## cubic Mg₄ScAg₃ [Im3̄m]
DFT (PBEsol) results
bulk elastic modulus: 61 GPa

## orthorhombic Si₆C₃SnGe₂ [Fmm2]
r2SCAN meta-GGA results
volume: 17.1 Å^3/atom

## Ba2Sn3O8 [C2/m], +1.5% biaxial strain in the (001) plane
PBEsol+D3 results
volume: 16.5 Å^3/atom

## trigonal Hg₃Cd₃SeTe₅ [P3m1]
r²SCAN+D4+SOC results
volume: 33.8 Å^3/atom

## Zr2AgAl [P4/mmm], +0.5% uniaxial strain along [110]
r²SCAN+SOC results
average band velocity magnitude at E_F: 3.606 10⁵ m/s
E(ε) − E(0): 0.165 meV per atom
tension-positive uniaxial stress: 0.520 GPa

## GaAs, +1.2% uniaxial strain along [111]
DFT-LDA results
remark: without LO-TO splitting
highest Γ-point phonon frequency: 272 cm^-1
measured: unstrained GaAs (F-43m): highest zone-centre phonon 268.2 cm⁻¹ (far-infrared ellipsometry)

## hexagonal LaPtZn [P6̄m2]
HSE06 hybrid DFT results
theoretical band gap E_g: 0.00 eV

## LiAl3 [Cmmm], on the lattice of ZnAl3
r2SCAN meta-GGA results
electronic density of states near the Fermi level (within about 0.2 eV): 0.367 states/eV per atom
average band velocity magnitude at E_F: 11.23 10⁵ m/s
direction-averaged ω_p: 9.798 eV
(ρλ)_avg over directions: 6.695 10⁻¹⁶ Ω m²